Simulation summary

[WC] hexagonal trisodium antimonide, at 2 GPa: cell volume per atom = 27 A^3/atom [measured: Na3Sb (P63/mmc) at ambient pressure: volume = 29.48 Å³/atom (diffraction)]
[LDA] BrClH2K4 in P2/m, monoclinic, at 8 GPa: cell volume per atom = 20 A^3/atom
[HISS] HLaS2 in P21/m, monoclinic, -2% uniaxial strain along [100]: cell volume per atom = 22 A^3/atom
[PET-MAD-S 1.6 (machine-learned potential)] TaTiC2 in P-6m2: cell volume per atom = 11 A^3/atom
[r2SCAN] O3SZn4 in I-42m, tetragonal, at 12 GPa: cell volume per atom = 12 A^3/atom
[r2SCAN+D3(BJ)] AlGaIn2SSe3 in Cm, monoclinic: cell volume per atom = 26 A^3/atom
[r2SCAN+D3(BJ)] AsPRu4Si2Sr2 in Amm2, orthorhombic, -2% uniaxial strain along [010]: cell volume per atom = 18 A^3/atom
[HSE06] LiCrSe2 in R3m: cell volume per atom = 20 A^3/atom
[r2SCAN+rVV10] S3TeW2 in P3m1, trigonal, -1% uniaxial strain along [11-20]: cell volume per atom = 20 A^3/atom
[r2SCAN+D3(BJ)] Br2S2Zr in C2/m, monoclinic: cell volume per atom = 26 A^3/atom
[PBEsol] GdCo2IrPt2 intermetallic in Imma, orthorhombic: cell volume per atom = 16 A^3/atom
[r2SCAN+SOC] AgIn2GaF6 in P-3m1: cell volume per atom = 18 A^3/atom
[r2SCAN+D3(BJ)] ZrMo3N2 in Amm2: cell volume per atom = 13 A^3/atom
[HSE06] zinc mercury telluride (ZnHg3Te4) in R3m, rhombohedral: cell volume per atom = 34 A^3/atom
[PBEsol] GaAl2B2N5 in R3m, -2.25% biaxial strain in the (0001) plane: cell volume per atom = 8 A^3/atom
[r2SCAN] Mg3RhCu2 intermetallic in P-3m1, trigonal: cell volume per atom = 15 A^3/atom
[EAM (force field)] Ti2ZrMo2 intermetallic in R-3m, rhombohedral: cell volume per atom = 17 A^3/atom
[HSE06] strontium gallium phosphide (SrGa2P2) in R-3m, rhombohedral: cell volume per atom = 22 A^3/atom
[PBEsol] Ag5In intermetallic in P2/m, monoclinic: cell volume per atom = 17 A^3/atom
[r2SCAN-L] Ta2Al3 intermetallic in P4/m, tetragonal: cell volume per atom = 16 A^3/atom
[PBEsol] magnesium mercury zinc selenide (MgHgZnSe3) in P3m1, trigonal, -2% biaxial strain in the (11-20) plane: cell volume per atom = 25 A^3/atom
[PBEsol] MgS3Se2Zn4 in R3m, rhombohedral: cell volume per atom = 21 A^3/atom
[PET-OMat-S (machine-learned potential)] TiZr4 intermetallic in R-3m, rhombohedral: cell volume per atom = 22 A^3/atom
[optB86b-vdW] AgB2LiTe4 in I-4, tetragonal: cell volume per atom = 24 A^3/atom
[AM05+U] Cu2NiSiO4 in P2/m, +1.6% uniaxial strain along [001]: cell volume per atom = 10 A^3/atom
[r2SCAN] lanthanum palladium platinum silicide (La4PdPtSi6) in C2, monoclinic: cell volume per atom = 22 A^3/atom
[rVV10] Mo4S3SeTe4 in P3m1, trigonal, -0.8% biaxial strain in the (0001) plane: cell volume per atom = 22 A^3/atom
[r2SCAN] cesium zinc phosphide (CsZn4P3) in P4/mmm, tetragonal, +2.4% uniaxial strain along [001]: cell volume per atom = 22 A^3/atom [measured: unstrained CsZn4P3 (P4/mmm): volume = 21.56 Å³/atom (200 K, diffraction)]
[r2SCAN] hafnium titanium oxide (Hf3TiO8) in I-42m, tetragonal: cell volume per atom = 11 A^3/atom
[r2SCAN] δ′-NbN in P63/mmc, at 10 GPa: cell volume per atom = 10 A^3/atom [measured: NbN (P63/mmc) at ambient pressure: volume = 10.55 Å³/atom (diffraction)]
[PET-MAD-S 1.6 (machine-learned potential)] calcium silver phosphide (CaAg4P2) in Cmmm, orthorhombic: cell volume per atom = 18 A^3/atom
[r2SCAN] La2Ag3Zn intermetallic in Cm, monoclinic: cell volume per atom = 24 A^3/atom